Simulation summary

Formula, Space group, Case, Functional, Remark, Result, measured
Ge4STe3, Pm, +1.5% biaxial strain in the (001) plane, rev-vdW-DF2, doubtful, longest Ge bond length in the first coordination shell 3.310 Å, -
B3 AgCl, -, -, PBE, doubtful, "average high-frequency dielectric constant 3.763; n_avg (long-wavelength limit, mean over directions) 1.940", "AgCl (Fm-3m): electronic permittivity 3.92 (298 K); AgCl (chlorargyrite, Fm-3m): refractive index 2.096 (at 486 nm)"
Mg7SeTe6, R-3m, -, PET-OMAD-S (machine-learned potential), -, C44 35.12 GPa; Voigt-Reuss-Hill Poisson ratio ν_VRH 0.243; longitudinal sound speed in the polycrystalline material 4.340 km s⁻¹; polycrystalline transverse sound velocity 2.528 km s⁻¹; Θ_D (elastic) 285.9 K, -
rhombohedral KAsF6, R-3, +3% uniaxial strain along [11-20], PBE, without LO-TO splitting, highest optical phonon frequency at Γ 641 cm^-1, "unstrained KAsF6 (R-3): highest zone-centre phonon 703 cm⁻¹ (powder, infrared absorption)"
Sr2MgB2O6, C2/m, +1.5% biaxial strain in the (010) plane, MACE-MPA-0 (machine-learned potential), -, cell volume per atom 12.1 Å³ per atom, "unstrained Sr2MgB2O6 (C2/m): volume 11.35 Å³/atom (113 K, diffraction)"
InGaAlSb3, #44, +2% (100) biaxial strain, PET-OMat-S (machine-learned potential), without LO-TO splitting, highest optical phonon frequency at Γ 298 cm^-1, -
GeSiN2O, #9, -, r2SCAN, -, electron band mass 0.43 m0, -
Ta2W2CN3, #8, -, PBEsol, -, cell volume per atom 12.4 Å³ per atom, -
HfZr2Ta3N6, #25, -, MACE-MPA-0 (machine-learned potential), -, lowest ω_opt(Γ) (< 0 if imaginary) -111.4 cm^-1, -
Si5C4Ge, #119, +1.5% strain applied along the [001] axis, SCAN, -, density of states within about 0.2 eV of the Fermi energy 0.140 states/eV per atom, -
Ca2OI2, #65, -, PBE, -, mass per unit volume 4.084 g/cm³; nearest-neighbor distance averaged over all atoms 2.726 Å; unit-cell parameter a 6.271 Å; unit cell dimension b 12.64 Å; unit cell dimension c 3.590 Å; average distance from the Ca site to its 2 nearest neighbors 2.360 Å, -
WAsI, #187, under 2 GPa, PBE+D3(BJ), -, unit-cell parameter a 3.327 Å; unit cell dimension c 12.63 Å; mass per unit volume 10.58 g/cm³; nearest-neighbor distance averaged over all atoms 2.665 Å; smallest first-neighbour distance of iodine 2.785 Å; longest I bond length in the first coordination shell 2.785 Å, -
NbW6, #69, +0.5% strain applied along the [001] axis, PBE, -, "density of states within about 0.2 eV of the Fermi energy 0.413 states/eV per atom; ΔE vs. the undeformed cell 0.428 meV/atom; uniaxial stress (+ tensile, − compressive) 1.708 GPa", -
WC-type MoC, -, under 3 GPa, RPBE, -, density of states within about 0.2 eV of the Fermi energy 0.218 states/eV per atom; mean Fermi velocity ⟨v_F⟩ 5.501 10⁵ m/s, -
Cd3Zn3C2Te2, #35, -, PBE, -, longest Te bond length in the first coordination shell 2.927 Å, -
Fe6CoPt, #123, "ε = -3% along [110], all other strain components zero", PBE, -, net spin moment 2.27 μB per atom, -
Ba2TiSnO6, #123, -, PBE, -, cell volume per atom 13.8 Å³ per atom, -
ZrHfSi2O8, #44, -, r2SCAN, -, cell volume per atom 10.2 Å³ per atom, -
PbTiO3, Pm-3m, -, revPBE, -, calculated energy band gap 1.58 eV, -
Ba2SrZrTi2O9, Cmmm, -, rSCAN, doubtful, hole effective mass m_h* harmonically averaged over directions 1.286 m0, -
NiO, #194, -, HSE03, -, calculated energy band gap 4.04 eV, "NiO (phase not stated): band gap 3.6 eV (approximate, p-type)"
MoReS4, P-6m2, at 6 GPa, r2SCAN+rVV10, -, cell volume per atom 16.4 Å³ per atom, -
Ga3AlN4, #215, +1% (001) biaxial strain, PBEsol, -, "lowest ω_opt(Γ) (< 0 if imaginary) 188.6 cm^-1; average high-frequency dielectric constant 5.558; n_avg (long-wavelength limit, mean over directions) 2.358; birefringence (n_e − n_o) -0.004", -
Ir3Co5, #42, -1.2% (100) biaxial strain, SevenNet-0 (machine-learned potential), -, ΔE vs. the undeformed cell 3.131 meV/atom; avg. in-plane stress (+ = tension) -3.428 GPa, -
Bi3Te2Se, P3m1, -2.4% biaxial strain in the (0001) plane, LDA, doubtful: the gap is so narrow that the bands may be crossed or inverted, calculated energy band gap 0.14 eV, -
LN-type ZnSnO3, -, -, PBE, -, enthalpy of formation -1.50 eV/atom, -
6H-SiC, #186, +3% (0001) biaxial strain, PET-OMAD-S+D3(BJ) (machine-learned potential), -, ΔE vs. the undeformed cell 31.45 meV/atom; avg. in-plane stress (+ = tension) 15.60 GPa, -
CaLiAs, #189, -, PBE, -, B_0 45 GPa, -
CoAl4, #166, -, EAM (force field), doubtful: it relaxed to a cell whose proportions differ from the given one's by over 8%, C44 32.44 GPa; Voigt-Reuss-Hill Poisson ratio ν_VRH 0.306; longitudinal sound speed in the polycrystalline material 5.928 km s⁻¹; polycrystalline transverse sound velocity 3.131 km s⁻¹; Θ_D (elastic) 418.2 K, -
Re2S3Se, -, ultrathin sheet, PBEsol, doubtful, work function Φ 4.72 eV, -
NaInS2, #166, -, MACE-MPA-0 (machine-learned potential), without LO-TO splitting, highest optical phonon frequency at Γ 270 cm^-1, "NaInS2 (rhombohedral layered, R-3m): highest zone-centre phonon 293 cm⁻¹ (film, 300 K, Raman)"
alpha-CaF2, -, +2% (001) biaxial strain, PBE0@PBE, -, calculated lowest direct bandgap 10.26 eV, "unstrained CaF2 (fluorite, Fm-3m): smallest direct gap 11.7 eV (single crystal, Γ15-Γ1 interband transition, above exciton peak, reflection spectra)"